First-principles data

| Compound | Space group | Method | V/N [Å³ per atom] | experimental value |
|---|---|---|---|---|
| Sc-Ga compound ScGa2 | Imma | r²SCAN | 17.7 | volume 18.06 Å³/atom (diffraction) |
| BKSe3Tl2 | P21/m | r²SCAN | 28.8 | - |
| (C4H8O2)(Cl2) | C2/m | HSE06+D3 | 10.4 | - |
| plutonium vanadium oxide (PuVO4) | I41/amd | r²SCAN+U | 14.2 | - |
| calcium magnesium copper arsenide (CaMgCu2As2) | P21/m | r²SCAN | 17.9 | - |
| iron tetrapolyvanadate | P-4 | r²SCAN+U | 21.5 | Fe2V4O13 (P21/c): volume 14.66 Å³/atom (diffraction) |
| Bi2ILaO4 | P4/mmm | PBE | 20.1 | volume 19.32 Å³/atom (diffraction) |
| NpOsZn | R3m | PBE | 18.1 | - |